First-principles data

Within r2SCAN+D3(BJ), SiSe2F5 in C2/m is found to have a lattice constant a of 13.64 Å, a lattice constant b of 3.516 Å, a lattice constant c of 5.240 Å, a density of 3.728 g/cm³, a mean distance to the nearest neighbour of 1.842 Å and a β of the conventional cell of 95.01 °.
Within DFT (r2SCAN), TaPd3 in R-3m is found to have a lattice constant a of 5.568 Å, a lattice constant c of 6.830 Å, a density of 13.59 g/cm³, a mean distance to the nearest neighbour of 2.784 Å and a mean distance from Ta to its 12 nearest neighbours of 2.785 Å.
Experiment gives ZnS (P63mc) a = 3.82, c = 6.26 Å (wurtzite 2H, synthetic) and a density of 4.09 g/cm³ (wurtzite 2H, X-ray density). Within DFT (r2SCAN), hexagonal ZnS is found to have a lattice constant a of 3.804 Å, a lattice constant c of 6.245 Å, a density of 4.134 g/cm³, a mean distance to the nearest neighbour of 2.333 Å, a shortest distance from Zn to its first shell of neighbours of 2.333 Å and a longest distance from Zn to its first shell of neighbours of 2.335 Å.
Measurements on NbS2 (rhombohedral, R3m) at ambient pressure find a density of 4.4 g/cm³ (298 K). Within r2SCAN+D3(BJ), NbS2 in R-3m (at 1.5 GPa) is found to have a lattice constant a of 3.350 Å, a lattice constant c of 17.74 Å, a density of 4.536 g/cm³, a mean distance to the nearest neighbour of 2.466 Å, a shortest distance from S to its first shell of neighbours of 2.466 Å and a longest distance from S to its first shell of neighbours of 2.466 Å.
In experiments on GeO2 (rutile structure, P42/mnm), the density is 6.279 g/cm³ (298 K). GeO2 in Pna2_1 was studied in hybrid DFT (HSE06), where its lattice constant a equals 5.237 Å, its lattice constant b equals 7.224 Å, its lattice constant c equals 5.130 Å, its density equals 3.581 g/cm³ and its mean distance to the nearest neighbour equals 1.738 Å.
ScOF in Pnma was studied in DFT-PBEsol, where its lattice constant a equals 7.222 Å, its lattice constant b equals 3.405 Å, its lattice constant c equals 5.392 Å, its density equals 4.005 g/cm³ and its mean distance to the nearest neighbour equals 2.109 Å.
Within DFT (r2SCAN), Ca3PdAl3Ge2 in P-62m is found to have a lattice constant a of 6.964 Å, a lattice constant c of 4.370 Å, a density of 4.097 g/cm³ and a mean distance to the nearest neighbour of 2.803 Å.
NaGeO6I in P312 (-3% biaxial strain in the (0001) plane) was studied in hybrid DFT (HSE06), where its lattice constant a equals 4.846 Å, its lattice constant c equals 5.372 Å, its density equals 4.842 g/cm³, its mean distance to the nearest neighbour equals 1.922 Å, its shortest distance from I to its first shell of neighbours equals 1.858 Å and its longest distance from I to its first shell of neighbours equals 1.858 Å.
As measured, V2AlC (P63/mmc) has a = 2.91, c = 13.19 Å (MAX phase) and a density of 4.8 g/cm³ (211 MAX phase). V2AlC MAX phase was studied in DFT (r2SCAN), where its lattice constant a equals 2.886 Å, its lattice constant c equals 13.12 Å, its density equals 4.945 g/cm³, its mean distance to the nearest neighbour equals 2.188 Å and its shortest distance from V to another atom equals 2.009 Å.
ZrVGe in P4/nmm was studied in DFT-PBEsol, where its lattice constant a equals 3.684 Å, its lattice constant c equals 7.270 Å, its density equals 7.232 g/cm³, its mean distance to the nearest neighbour equals 2.626 Å and its mean distance from Ge to its 9 nearest neighbours equals 2.675 Å.
Within DFT (r2SCAN), MnGaSi in I4/mmm (+2% biaxial strain in the (001) plane) is found to have a lattice constant a of 3.000 Å, a lattice constant c of 18.11 Å, a density of 6.226 g/cm³, a mean distance to the nearest neighbour of 2.422 Å, a shortest distance from Si to its first shell of neighbours of 2.372 Å and a longest distance from Si to its first shell of neighbours of 3.000 Å.
SnSiGe2 in P3m1 (+2% biaxial strain in the (0001) plane) was studied in DFT (r2SCAN), where its lattice constant a equals 4.190 Å, its lattice constant c equals 6.780 Å, its density equals 4.704 g/cm³, its mean distance to the nearest neighbour equals 2.521 Å, its shortest distance from Si to its first shell of neighbours equals 2.525 Å and its longest distance from Si to its first shell of neighbours equals 2.615 Å.
Within DFT (r2SCAN), GaAl5As5Sb in P3m1 is found to have a lattice constant a of 4.072 Å, a lattice constant c of 19.96 Å, a density of 4.061 g/cm³ and a mean distance to the nearest neighbour of 2.472 Å.
When TaPd2 (Immm) is measured, a = 2.896, b = 3.79, c = 8.397 Å (diffraction, on the paper's own axes). TaPd2 in Immm (+3.6% biaxial strain in the (001) plane) was studied in DFT (r2SCAN), where its lattice constant a equals 2.977 Å, its lattice constant b equals 3.979 Å, its lattice constant c equals 8.215 Å, its density equals 13.44 g/cm³, its mean distance to the nearest neighbour equals 2.738 Å and its shortest distance from Ta to its first shell of neighbours equals 2.738 Å.
As measured, ZnO2 (Pa-3) has a = 4.871 Å (cubic, X-ray diffraction) and a density of 5.5 g/cm³. Within DFT (r2SCAN), ZnO2 in Pa-3 is found to have a lattice constant a of 4.873 Å, a density of 5.591 g/cm³, a mean distance to the nearest neighbour of 1.687 Å, a shortest distance from Zn to its first shell of neighbours of 2.098 Å and a longest distance from Zn to its first shell of neighbours of 2.098 Å.
BaSrO4 in Cmmm was studied in DFT (r2SCAN), where its lattice constant a equals 5.221 Å, its lattice constant b equals 6.766 Å, its lattice constant c equals 5.220 Å, its density equals 5.204 g/cm³, its mean distance to the nearest neighbour equals 1.870 Å and its shortest distance from Sr to its first shell of neighbours equals 2.637 Å.
Within hybrid DFT (HSE06), BaNi2Sn2O7 in I4/mmm (remark: not the ground state) is found to have a lattice constant a of 4.144 Å, a lattice constant c of 16.99 Å, a density of 6.874 g/cm³ and a mean distance to the nearest neighbour of 2.124 Å.
Experimentally, W2B (I4/mcm) has a = 5.564, c = 4.74 Å (tabulated value quoted from Samsonov et al.) and a density of 17.13 g/cm³ (X-ray density). Within DFT (r2SCAN), W2B in I4/mcm is found to have a lattice constant a of 5.562 Å, a lattice constant c of 4.757 Å, a density of 17.09 g/cm³, a mean distance to the nearest neighbour of 2.381 Å, a shortest distance from W to its first shell of neighbours of 2.383 Å and a longest distance from W to its first shell of neighbours of 3.038 Å.
Measurements on unstrained Li2O (CaF2 type, Fm-3m) find a density of 2.013 g/cm³. Within DFT (r2SCAN), Li2O in Pnma (-0.5% uniaxial strain along [010]) is found to have a lattice constant a of 5.057 Å, a lattice constant b of 3.074 Å, a lattice constant c of 5.818 Å, a density of 2.194 g/cm³, a mean distance to the nearest neighbour of 1.937 Å and a shortest distance from O to its first shell of neighbours of 1.933 Å.
Within hybrid DFT (HSE06), KIF2 in P6_3/mmc is found to have a lattice constant a of 4.424 Å, a lattice constant c of 12.61 Å, a density of 3.169 g/cm³, a mean distance to the nearest neighbour of 2.267 Å, a shortest distance from K to its first shell of neighbours of 2.762 Å and a longest distance from K to its first shell of neighbours of 2.762 Å.
Within hybrid DFT (HSE06), SrCa2Se3 in P-3m1 is found to have a lattice constant a of 4.279 Å, a lattice constant c of 10.49 Å, a density of 4.041 g/cm³, a mean distance to the nearest neighbour of 3.009 Å and a mean distance from Se to its 6 nearest neighbours of 3.027 Å.
Within DFT (r2SCAN), Ga2SiTe in I-42d is found to have a lattice constant a of 5.908 Å, a lattice constant c of 11.83 Å, a density of 4.749 g/cm³ and a mean distance to the nearest neighbour of 2.485 Å.
In experiments on unstrained IrMn (P4/mmm), a = 2.726, c = 3.643 Å (diffraction). Within DFT (r2SCAN), L10 IrMn in P4/mmm (+0.75% uniaxial strain along [001]) is found to have a lattice constant a of 2.755 Å, a lattice constant c of 3.609 Å, a density of 14.99 g/cm³, a mean distance to the nearest neighbour of 2.655 Å, a shortest distance from Mn to its first shell of neighbours of 2.655 Å and a longest distance from Mn to its first shell of neighbours of 2.755 Å.
Al4PAs3 in R3m (at 6 GPa) was studied in DFT (r2SCAN), where its lattice constant a equals 3.891 Å, its lattice constant c equals 38.13 Å, its density equals 3.623 g/cm³, its mean distance to the nearest neighbour equals 2.371 Å, its shortest distance from P to its first shell of neighbours equals 2.325 Å and its longest distance from P to its first shell of neighbours equals 2.358 Å.
Within DFT (r2SCAN), Ba2IrO3 in Immm is found to have a lattice constant a of 3.885 Å, a lattice constant b of 4.021 Å, a lattice constant c of 13.41 Å, a density of 8.164 g/cm³ and a mean distance to the nearest neighbour of 2.228 Å.
ZnCdO2 in I-42d (at 12 GPa) was studied in DFT (r2SCAN), where its lattice constant a equals 5.322 Å, its lattice constant c equals 6.584 Å, its density equals 7.473 g/cm³, its mean distance to the nearest neighbour equals 1.997 Å and its mean distance from the Zn site to its 4 nearest neighbours equals 1.935 Å.
Experiment gives CuGaTe2 (I-42d) a = 6.013, c = 11.92 Å (chalcopyrite) and a density of 5.99 g/cm³ (chalcopyrite). Within DFT (r2SCAN), chalcopyrite CuGaTe2 is found to have a lattice constant a of 6.031 Å, a lattice constant c of 12.02 Å, a density of 5.902 g/cm³ and a mean distance to the nearest neighbour of 2.590 Å.
Y2ScInN4 in P4/mmm (-1.5% biaxial strain in the (001) plane) was studied in DFT (r2SCAN), where its lattice constant a equals 4.697 Å, its lattice constant c equals 4.789 Å, its density equals 6.187 g/cm³, its mean distance to the nearest neighbour equals 2.348 Å, its shortest distance from Y to its first shell of neighbours equals 2.348 Å and its longest distance from Y to its first shell of neighbours equals 2.395 Å.
Experimentally, unstrained Au (fc cubic, Fm-3m) has a density of 19.3 g/cm³ (293 K). Experimentally, unstrained Au (fcc, Fm-3m) has a = 4.07 Å (298 K). Within DFT (r2SCAN), Au (-1.5% biaxial strain in the (111) plane) is found to have a lattice constant a of 4.116 Å, a density of 18.78 g/cm³, a mean distance to the nearest neighbour of 2.872 Å, a shortest distance from Au to its first shell of neighbours of 2.872 Å and a longest distance from Au to its first shell of neighbours of 2.949 Å.
When Mg2SiO4 (forsterite, Pnma) is measured, the density is 3.224 g/cm³ (single crystal, 298 K). Mg2SiO4 in P-3m1 was studied in DFT (r2SCAN), where its lattice constant a equals 5.939 Å, its lattice constant c equals 4.777 Å, its density equals 3.202 g/cm³, its mean distance to the nearest neighbour equals 1.768 Å, its shortest distance from O to its first shell of neighbours equals 1.615 Å and its longest distance from O to its first shell of neighbours equals 1.654 Å.
Within r2SCAN+D3(BJ), Al2SSe2 in Imm2 is found to have a lattice constant a of 3.806 Å, a lattice constant b of 11.33 Å, a lattice constant c of 5.489 Å, a density of 3.424 g/cm³, a mean distance to the nearest neighbour of 2.274 Å and a shortest distance from Al to another atom of 2.179 Å.
RbTlI2 in R3m was studied in DFT (r2SCAN), where its lattice constant a equals 4.995 Å, its lattice constant c equals 26.28 Å, its density equals 4.770 g/cm³ and its mean distance to the nearest neighbour equals 3.582 Å.